Simulation summary

[vdW-DF2] monoclinic Zn2P2S6 in C2/m, no. 12: computed energy band gap = 1.44 eV [measured: optical gap 3.4 eV]
[r2SCAN+rVV10] tetragonal Cu3Ba2O4Cl2 in I4/mmm, no. 139: cohesive energy per atom = 4.62 eV/atom
[BLYP] bismuthinite (Bi2S3) in Pnma, no. 62 (remark: it relaxed far from the starting structure): computed minimum direct band gap = 1.35 eV [measured: Bi2S3 (Pnma): smallest direct gap 1.7 eV (electrodeposited film)]
[LC-ωPBE] Ba2ZrS4 in I4/mmm, on the r2SCAN+rVV10 structure: computed energy band gap = 5.98 eV
[DFT (LDA)] CsCl-type TlCl: ωTO(Γ) = 64.0 cm-1 [measured: zone-centre TO phonon 63.7 cm⁻¹ (single crystal, 298 K)]
[PET-OMat (a learned potential that was trained on PBE), at its own relaxed structure and not DFT's] C14 Ru2Gd: cell volume per atom = 18.1 Å3/atom
[rVV10] neodymium orthoferrite (FeNdO3): E_f = -2.56 eV/atom [measured: formation enthalpy -1360 kJ/mol (compiled experimental thermochemistry)]
[OFR2] V2C in Pbcn: lattice parameter along the a axis = 4.504 Å, lattice parameter b = 5.731 Å, c-axis length = 4.994 Å [measured: a = 4.567, b = 5.744, c = 5.026 Å (diffraction, on the paper's own axes)]
[QSGW] γ-WBi2O6, r2SCAN-optimized structure: computed minimum direct band gap = 4.43 eV
[optB86b-vdW] tetragonal Ga3Nb5 in I4/mcm, no. 140: E_f = -0.34 eV/atom [measured: formation enthalpy -212 kJ/mol (powder, high-temperature direct synthesis calorimetry)]
[vdW-DF2] heazlewoodite (Ni3S2): speed of sound for longitudinal waves = 5.24 km/s, vT = 2.75 km/s, Debye temperature TD = 370 K
[r2SCAN+rVV10] hexagonal V2GeC in P63/mmc, no. 194: elastic tensor component C33 = 313 GPa, elastic tensor component C44 = 170 GPa, elastic tensor component C66 = 85.9 GPa
[revPBE+D3] tetragonal TiAg2Cs2S4 in P42/mcm, no. 132: lattice parameter along the a axis = 5.970 Å, c-axis length = 13.654 Å [measured: a = 6.024, c = 13.566 Å (153 K, X-ray diffraction)]
[DFT-r2SCAN] monoclinic PbAg7P3S12 in P21/c, no. 14: cohesive energy per atom = 3.29 eV/atom
[r2SCAN+D3] tetragonal Al14Ca12O33 in I-4, no. 82 (remark: the highest of several in any direction): LO phonon frequency at Γ = 943 cm-1
[DFT-r2SCAN] MgCu2-type Al2Ca: lattice parameter along the a axis = 7.977 Å [measured: a = 8.02 Å (C15 Laves)]
[DFT-r2SCAN] tetragonal Fe2As in P4/nmm, no. 129: E_f = -0.03 eV/atom
[DFT-r2SCAN] gamma-CuI in F-43m, on the r2SCAN+rVV10 structure (remark: of the electrons alone, at long wavelengths): refractive index n = 2.40, n_max − n_min = 0.000 [measured: refractive index 2.346 (at 589 nm, 298 K)]
[r2SCANh] rock-salt NbC in Fm-3m: elastic tensor component C33 = 710 GPa, elastic tensor component C44 = 190 GPa, elastic tensor component C66 = 190 GPa [measured: C44 150 GPa (rock salt, single crystal)]
[AM05] macedonite (TiPbO3): cell volume per atom = 13.3 Å3/atom [measured: volume 12.67 Å³/atom (158 K, diffraction)]
[r2SCAN+D3] monoclinic GdNO5H2 in P21, no. 4: cell volume per atom = 9.9 Å3/atom [measured: volume 10.11 Å³/atom (296 K, diffraction)]
[B3LYP] orthorhombic Ru2Si3: computed energy band gap = 1.45 eV [measured: band gap 1.08 eV (orthorhombic, resistivity vs temperature)]
[r2SCAN+D3] monoclinic Ga2BaGe2O8 in P21/c, no. 14: E_f = -2.23 eV/atom
[DFT (LDA)] tetragonal TiCu2Rb2S4 in P42/mcm, no. 132: cell volume per atom = 21.1 Å3/atom [measured: volume 22.95 Å³/atom (153 K, diffraction)]